Computed values

r2SCAN meta-GGA predicts that MgPd₂Pt (No. 123) has a density of states within about 0.4 eV of the Fermi energy of 0.779 states/eV per atom.
MACE-MPA-0 (machine-learned potential) predicts that Co₂Mn₂Y (No. 139) (under biaxial strain of -0.5% in the (110) plane) has a cell volume per atom of 15 Å³ per atom.
DFT (PBEsol) gives F₆Na₂Pt (No. 164) a lowest optical phonon frequency at Γ (imaginary shown as negative) of -111.1 1/cm, an ε_∞ (isotropic average) of 2.496, a zero-frequency electronic refractive index (directional average) of 1.580 and a n_e − n_o of -0.078. Experimentally, F6Na2Pt (P321) has a refractive index of 1.448 (single crystal, least principal value).
DFT (PBEsol) gives Hf₇Mo (No. 123) a second-order elastic constant C33 of 134.2 GPa, a second-order elastic constant C44 of 51.57 GPa, a ν_VRH of 0.341, a polycrystalline P-wave velocity of 3.535 km/s, an aggregate shear-wave velocity V_S of 1.738 km/s and a Debye temperature (elastic) of 211.6 K.
PET-OMat-S (machine-learned potential) gives In₃S₄Sb₂Sc₃ (No. 2) (remark: without LO-TO splitting) an ω_max(Γ) of 293 1/cm.
r2SCAN meta-GGA predicts that In₂Lu (No. 191) has a Debye temperature (elastic) of 203.7 K.
PET-OMat-S (machine-learned potential) gives AlNbW₆ (No. 166) a cell volume per atom of 16 Å³ per atom.
DFT (PBEsol) gives Co₃GaTi₂ (No. 166) a K_0 of 204 GPa.
optB88-vdW predicts that SSn (No. 11) has a computed bandgap energy of 0.3 eV. In experiments on SSn (orthorhombic (GeS-type, Pnma)), the band gap is 1.16 eV (single crystal, 20 K, x-polarised optical absorption).
r2SCAN meta-GGA gives AgAs₂Te₂Y₃ (No. 115) a D_calc of 5.083 g cm⁻³, an average nearest-neighbour interatomic distance of 2.811 Å, a unit cell dimension a of 5.171 Å, a c of 9.525 Å and an Y-site bond length averaged over the 4 nearest neighbours of 2.843 Å.
r2SCAN meta-GGA gives ScTiRh2 (P4/mmm) a density of states within about 0.2 eV of the Fermi energy of 0.685 states/eV per atom and an average band velocity magnitude at E_F of 3.553 10⁵ m/s.
r2SCAN+SOC gives FeRh₅ (No. 123) (under 15 GPa pressure) (remark: not the ground state) a magnetization M of 0.5 Bohr magnetons per atom.
r2SCAN meta-GGA gives Al₂AsIn₄P₅ (No. 156) (under biaxial strain of +0.8% in the (0001) plane) a conduction-band effective mass of 0.11 m₀.
r2SCAN meta-GGA gives CoNiSb₄V₂ (No. 164) (under biaxial strain of -0.75% in the (0001) plane) a unit cell dimension a of 3.725 Å, a c of 12.03 Å, a D_calc of 8.118 g cm⁻³, an average nearest-neighbour interatomic distance of 2.579 Å, a minimum distance from Ni to its nearest neighbors of 2.556 Å and a largest Ni–ligand distance in the first coordination shell of 2.556 Å.
r2SCAN meta-GGA gives FeGe₂YZr (No. 12) a formation energy from the elements of -0.6 eV/atom.
MS2 gives LaNbO₆Si (No. 163) (remark: doubtful: it includes the strain energy of another functional's geometry) a formation energy from the elements of -3.0 eV/atom.
HSE12s predicts that 1T-PdSe₂ has a cell volume per atom of 20 Å³ per atom. Measurements on PdSe2 (Pbca) find a volume of 21.20 Å³/atom (diffraction).
r2SCAN meta-GGA gives AgCuSnTe₃ (No. 11) (+1.6% uniaxial deformation along [100]) a largest Sn–ligand distance in the first coordination shell of 3.087 Å and a strain averaged over the two transverse directions of -0.311 %.
HSE06 hybrid DFT gives Cu2CrSe4 (I-42m) (+2% uniaxial strain along [001]) a computed lowest direct bandgap of 1.025 eV.
r2SCAN+D3(BJ) gives As₄O₇S (No. 2) a hole effective mass (harmonic mean over directions) of 1.588 m₀.
r2SCAN meta-GGA predicts that In₂O₆PbSn (No. 148) (under 3 GPa pressure) has a cell volume per atom of 15 Å³ per atom.
DFT (PBEsol) gives CaCdAl4Ge2 (R-3m) a computed bandgap energy of 0.0 eV.
PET-OMat-S (machine-learned potential) predicts that Nb₂Ta (No. 227) has a K_0 of 178 GPa.
MACE-MPA-0 (machine-learned potential) predicts that IrSbU (No. 216) has a formation energy from the elements of -0.5 eV/atom.
SevenNet-0 (machine-learned potential) gives WAg3 (Pm-3m) a G_Hill of 33.23 GPa, a VRH-averaged elastic modulus E of 91.06 GPa, a second-order elastic constant C11 of 147.5 GPa, a second-order elastic constant C12 of 101.3 GPa, a second-order elastic constant C44 of 42.43 GPa and a ν_VRH of 0.370.
OFR2 gives Fe₂Si (No. 164) (+1.6% uniaxial deformation along [0001]) a density of states within about 0.2 eV of the Fermi energy of 0.485 states/eV per atom, a spin polarization P close to the Fermi level of 71.72 % and a max. atomic spin moment m_s of 2.586 Bohr magnetons.
DFT (PBEsol) gives BaIn₂O₆Sn (No. 148) (constrained to the SrIn₂SnO₆ lattice) a second-order elastic constant C33 of 154.4 GPa, a second-order elastic constant C44 of 34.97 GPa, a ν_VRH of 0.324, a polycrystalline P-wave velocity of 5.503 km/s, an aggregate shear-wave velocity V_S of 2.807 km/s and a Debye temperature (elastic) of 375.1 K.
WC predicts that NpPSe (No. 129) has a magnetization M of 1.1 Bohr magnetons per atom.
PET-MAD-S 1.6 (machine-learned potential) gives zinc-blende GaSb (F-43m) a G_Hill of 28.52 GPa, a VRH-averaged elastic modulus E of 71.58 GPa, a relative energy vs. the wurtzite polymorph of -11.87 meV per atom, a ν_VRH of 0.255, a Vickers hardness predicted by an empirical model of 4.307 GPa and a polycrystalline P-wave velocity of 3.970 km/s. In experiments on it, the shear modulus is 34.2 GPa (isotropic average of measured elastic constants), the Young's modulus is 76 GPa (cubic, 298 K), the Poisson's ratio is 0.3 (sphalerite), the Knoop hardness is 450 kgf/mm² (25 g load, orientation-dependent) and the longitudinal speed of sound is 4.26 km/s (298 K).
MS2 predicts that rocksalt NTh has a cell volume per atom of 17 Å³ per atom. As measured, NTh (Fm-3m) has a volume of 17.01 Å³/atom (diffraction).
DFT (PBEsol) gives C₂Pd₆Si (No. 174) a formation energy from the elements of 0.2 eV/atom.
MS-B86bl gives Hf₂PtSe₄Te₂ (No. 8) (remark: doubtful) a conduction-band effective mass of 0.78 m₀.